Simulation summary

monoclinic W3MoSO7 (space group Pm, no. 6) / rVV10 / compression modulus 95 GPa
monoclinic Sc3HfTa2P6 (space group C2/m, no. 12) / PBEsol / density of states within about 0.4 eV of the Fermi energy 0.373 states/eV per atom
trigonal NaLi2YAs2 (space group P-3m1, no. 164) / vdW-DF-C09 / cell volume per atom 18.7 Å³ per atom
tetragonal Li2AgAsS4 (space group I-42m, no. 121), (100) in-plane biaxial strain of +1.5% / HSE03+SOC / computed energy band gap 2.30 eV
monoclinic NaAgO2 (space group C2/c, no. 15) / HSE06 (remark: without LO-TO splitting) / highest Γ-point phonon frequency 611 1/cm
YVOSe2 (space group C2/m) / AM05 / computed energy band gap 0.00 eV
cubic Sr2LaFeO6 (space group Fm-3m, no. 225) / vdW-DF2 (remark: not the ground state; without LO-TO splitting) / highest Γ-point phonon frequency 707 1/cm
rhombohedral SrPtCuZn (space group R3m, no. 160), uniaxial [1-100] strain of +0.8% / PET-OMat-S (machine-learned potential) (remark: without LO-TO splitting) / highest Γ-point phonon frequency 211 1/cm
NiCu2 (space group P-3m1) / HSE06 (remark: without LO-TO splitting) / highest Γ-point phonon frequency 248 1/cm
monoclinic SnTi2S5Se (space group Cm, no. 8) / SCAN (remark: doubtful: it includes the strain energy of another functional's geometry) / formation energy from the elements -1.10 eV atom⁻¹
orthorhombic PtRh2Cd (space group Cmmm, no. 65) / HSE06 / computed energy band gap 0.00 eV
orthorhombic zinc metagermanate (space group Pmma, no. 51) / HSE06 (remark: doubtful: it includes the strain energy of another functional's geometry) / formation energy from the elements -1.58 eV atom⁻¹
CdHgZn3S3Te2 (space group Cm) / PBEsol (remark: doubtful: the gap is so narrow that the bands may be inverted) / electron band mass 0.07 m_e
V3Ni2 (space group I4/mmm) / MEAM (force field) / elastic constant C11 275.8 GPa / elastic constant C12 118.7 GPa / elastic constant C13 136.7 GPa / elastic constant C33 353.8 GPa / elastic constant C44 69.77 GPa
orthorhombic carbon monoxide (space group Pnma, no. 62) / r²SCAN+D3(BJ) (remark: without LO-TO splitting) / highest Γ-point phonon frequency 2194 1/cm; vs measured: CO (P213): highest zone-centre phonon = 2139 cm⁻¹ (Raman scattering)
tetragonal LiHg2BSe4 (space group I-4, no. 82), (001) in-plane biaxial strain of -1.5% / PBEsol (remark: doubtful) / ε∞ (isotropic average) 9.493 / isotropically averaged refractive index n(λ → ∞) 3.081
chalcopyrite zinc tin nitride (space group I-42d, no. 122) / PBEsol on HSE06 bands with spin–orbit coupling / basal-plane hole mobility at 300 K 65.60 cm2/V·s / hole drift mobility μp (∥ c, T = 300 K) 64.75 cm2/V·s / hole mobility parallel to the applied stress at 300 K 64.75 cm2/V·s / average μh normal to the stress axis at 300 K 65.60 cm2/V·s
hexagonal CuIn (space group P6_3/mmc, no. 194), uniaxial [1-100] strain of +1.5% / HSE06 (remark: doubtful: the k-mesh, or the interpolation on it, may be too coarse) / total energy per atom referenced to zero strain 1.199 meV atom⁻¹ / axial stress under uniaxial loading (tensile positive) 0.881 GPa
monoclinic ZnAgGaTe3 (space group Cm, no. 8) / HLE16 / computed direct band gap 0.699 eV
orthorhombic Sr2GaGe (space group Amm2, no. 38) / HSE06 (remark: doubtful: it includes the strain energy of another functional's geometry) / formation energy from the elements -0.57 eV atom⁻¹
orthorhombic Mg5Se3Te2 (space group Imm2, no. 44) / PET-MAD-S 1.6 (machine-learned potential) / formation energy from the elements -1.30 eV atom⁻¹
rhombohedral In2Al5Sb4As3 (space group R3m, no. 160) / r2SCAN / cell volume per atom 28.2 Å³ per atom
tetragonal KGaTe2 (space group I4/mcm, no. 140) / PET-OMAD-S (machine-learned potential) / cell volume per atom 30.8 Å³ per atom
MgCd2S3 (space group Immm) / HSE06 / computed energy band gap 1.64 eV